DFT results

CdSn<sub>2</sub>S<sub>3</sub> in #139 by PBEsol → electronic density of states near the Fermi level (within about 0.2 eV) 0.066 states/eV per atom
Cs2TiI3Cl3 in Fmm2, orthorhombic by LDA → harmonic average of the effective mass of holes over crystal directions 0.726 m_0
ordered GaTe<sub>0.5</sub>Se<sub>0.5</sub> in #186 by GW (G0W0 from HSE06) → computed electronic band gap 1.75 eV; vs experimental value: GaTe0.5Se0.5 (alloy, monoclinic, C2/m): band gap 1.8 eV (nanostructure, photoluminescence)
CuSn3Zn2O6 in Cmm2 by r2SCAN+D3(BJ) (remark: doubtful: the gap is so narrow that the bands may be inverted) → CBM effective mass 1.31 m_0
W<sub>3</sub>GaC<sub>2</sub> in #194 by PET-OMat-S (machine-learned potential) → wavenumber of the lowest-lying optical phonon at the Brillouin zone centre (negative if imaginary) 39.63 cm^-1
LaOs2Ga2C in P4/mmm by PET-OMAD-S (machine-learned potential) → E<sub>form</sub> -0.27 eV per atom
HfIrSi in #62 by vdW-DF2 → bulk modulus K 182 GPa
SrCa<sub>3</sub>SiGe in #1 by MACE-MPA-0+D3(BJ) (machine-learned potential) → bulk modulus K 39 GPa
YCr2Si2 in I4/mmm, +1% biaxial strain in the (001) plane by TM → electronic density of states near the Fermi level (within about 0.2 eV) 0.463 states/eV per atom, largest atomic spin magnetic moment 2.328 μB, total energy per atom referenced to zero strain 2.320 meV atom⁻¹, average in-plane normal stress (+ tensile, − compressive) 2.228 GPa
ScPtCuIn in #216 by RPA@r2SCAN → E<sub>form</sub> -0.70 eV per atom
HfV<sub>2</sub>N<sub>3</sub> in #11, on the lattice of HfTi2N3 by PBEsol → θ<sub>D</sub> from the mean sound velocity 505.1 K
BaAl2SnO6 in P4/mmm, at 12 GPa by r2SCAN → volumetric change -5.547 %
Sr2VO3 in C2/m by PET-OMat-S (machine-learned potential) → V/N 14.8 Å³ per atom
Pb<sub>4</sub>CdSe<sub>5</sub> in #139 by MACE-MPA-0 (machine-learned potential) → wavenumber of the lowest-lying optical phonon at the Brillouin zone centre (negative if imaginary) -53.38 cm^-1
AgScSeTe in #160 by PET-OMat-S+D3(BJ) (machine-learned potential) → E<sub>form</sub> -0.77 eV per atom
Ir<sub>8</sub>Si in #139 by MACE-MPA-0 (machine-learned potential) → E<sub>form</sub> -0.03 eV per atom